Calculated properties

Measurements on unstrained TiPd (Pm-3m) find a volume of 16.08 Å³/atom (diffraction). According to MACE-MPA-0 (machine-learned potential), alpha-TiPd (+1% uniaxial strain along [001]) has an average volume per atom of 15.6 Å³ per atom.

At the r²SCAN level, CdHg2ZnTe4 [I-4, #82] (+0.8% biaxial strain in the (001) plane) shows an average volume per atom of 33.7 Å³ per atom.

At the HSE06 level, BaSeP2O8 [C2/m, #12] (-4.5% biaxial strain in the (001) plane) shows an average volume per atom of 13.1 Å³ per atom.

In the lab, Y3TaO7 (C2221) shows a volume of 13.17 Å³/atom (diffraction). According to GGA-PBEsol, Y3TaO7 [Cmcm, #63] has an average volume per atom of 13.0 Å³ per atom.

At the r²SCAN+D3(BJ) level, TaW2S2Se4 [P3m1, #156] (at 1 GPa) shows an average volume per atom of 20.2 Å³ per atom.

At the HSE06 level, WAl8 [I4/mmm, #139] shows an average volume per atom of 15.8 Å³ per atom.

When PuSe (Fm-3m) is measured, the volume is 24.05 Å³/atom (diffraction). At the HSE06 level, PuSe [Pm-3m, #221] shows an average volume per atom of 23.6 Å³ per atom.

Measurements on CoPt (P4/mmm) at ambient pressure find a volume of 13.34 Å³/atom (diffraction). According to r²SCAN, CoPt [Pmma, #51] (at 20 GPa) has an average volume per atom of 12.4 Å³ per atom.

According to GGA-PBEsol, Cu3AgZn2Si2Te8 [C2, #5] (+0.5% biaxial strain in the (010) plane) has an average volume per atom of 26.9 Å³ per atom.

According to SevenNet-0 (machine-learned potential), Ag2InGaSe4 [P-3m1] has an average volume per atom of 26.4 Å³ per atom.

At the GGA-PBEsol level, Fe5Co3Ni6 [Cm, #8] shows an average volume per atom of 10.7 Å³ per atom.

According to GGA-PBEsol, TiFeNiAl [F-43m, #216] has an average volume per atom of 12.1 Å³ per atom.

At the r²SCAN level, LiZn2GaS4 [I-42m, #121] shows an average volume per atom of 19.7 Å³ per atom.

According to LDA, MgCdGe [F-43m, #216] (+2.25% uniaxial strain along [111]) has an average volume per atom of 21.2 Å³ per atom.

According to PET-OMat-S (machine-learned potential), CoAg2Al2 [Imm2, #44] has an average volume per atom of 15.3 Å³ per atom.

According to GGA-PBEsol, VMo6Cr [Cmmm, #65] has an average volume per atom of 14.5 Å³ per atom.

At the HSE06 level, Ba2SrZr2PbO9 [P-3m1, #164] shows an average volume per atom of 14.8 Å³ per atom.

At the SevenNet-l3i5 (machine-learned potential) level, FeCo4Pd2Pt3 [Pmm2, #25] shows an average volume per atom of 13.6 Å³ per atom.

According to PET-OMat-S (machine-learned potential), SrRuSn3 [I4mm] has an average volume per atom of 26.7 Å³ per atom.

At the rSCAN level, GaAl2Sb3 [P3m1, #156] (remark: doubtful: the cell isn't fully relaxed) shows an average volume per atom of 29.3 Å³ per atom.

At the MACE-MPA-0 (machine-learned potential) level, VTiTaGe3 [Imm2, #44] (at 15 GPa) shows an average volume per atom of 15.4 Å³ per atom.

At the PET-MAD-S 1.6 (machine-learned potential) level, Ba3LaTa4Ir4 [I4mm] shows an average volume per atom of 27.0 Å³ per atom.

At the PET-OMat-S (machine-learned potential) level, CsKCu2C4 [P4/mmm] (+1% biaxial strain in the (001) plane) shows an average volume per atom of 27.0 Å³ per atom.

According to GGA-PBEsol, Pb3Sn2HgSe6 [C2/m, #12] has an average volume per atom of 26.7 Å³ per atom.